PBEsol run on Co3NiB2 (space group Fmm2) finished: magnetic moment = 0.36 μB/atom
optB86b-vdW run on orthorhombic Co₃B(100) (space group Pnma), 7.6 Å thick film finished: magnetic moment = 0.87 μB/atom
PBEsol run on CoPdO₂ delafossite(112̄0), 7.0 Å thick film finished: magnetic moment = 0.18 μB/atom
rev-vdW-DF2 run on monoclinic CoPAs₂Cl₂ (space group C2), freestanding sheet, number of layers: 1 finished: magnetic moment = 0.17 μB/atom
PBE run on PrH3O3 (space group P63/m), (0001) surface, 3.7 Å film finished: magnetic moment = 0.29 μB/atom
revPBE run on tetragonal Mn₂LaSi₂ (space group I4/mmm) finished: magnetic moment = 0.76 μB/atom [experiment: net moment = 0.688 μB/atom (give or take 0.08, the ferromagnetic component of a canted order, at 3 K, by neutron diffraction, on a powder)]
PBEsol run on Heusler SnCo₂Ti finished: magnetic moment = 0.50 μB/atom [experiment: saturation moment per atom = 0.49 μB]
r2SCAN run on Ni (space group Fm-3m) finished: magnetic moment = 0.72 μB/atom [experiment: saturation moment per atom = 0.6 μB (bulk value)]
LDA run on rhombohedral RuCo(112̄0) (space group R3̄m), 5.2 Å thick film finished: magnetic moment = 0.65 μB/atom
LDA run on orthorhombic CoRh(100) (space group Pmmn), 5.2 Å thick film finished: magnetic moment = 1.10 μB/atom
RPBE run on Fe2Pt3Ni (space group P2/m), (001) surface, 19.8 Å film finished: magnetic moment = 1.33 μB/atom
PBE+D3(BJ) run on monoclinic PtVSe₂Te₂ (space group Cm) finished: magnetic moment = 0.16 μB/atom
PBE run on trigonal MnCrSe₂(101̄0) (space group P3̄m1), 6.6 Å thick film (remark: not the ground state) finished: magnetic moment = 1.98 μB/atom
vdW-DF-C09 run on rock-salt MnO(001), 13.0 Å thick film (remark: not the ground state) finished: magnetic moment = 2.31 μB/atom
PBE+U run on FeO (space group P42/mmc) (remark: not the ground state) finished: magnetic moment = 2.00 μB/atom
PBEsol run on tetragonal Cu₂Ni₂Co(110) (space group I4/mmm), 5.3 Å thick film finished: magnetic moment = 0.61 μB/atom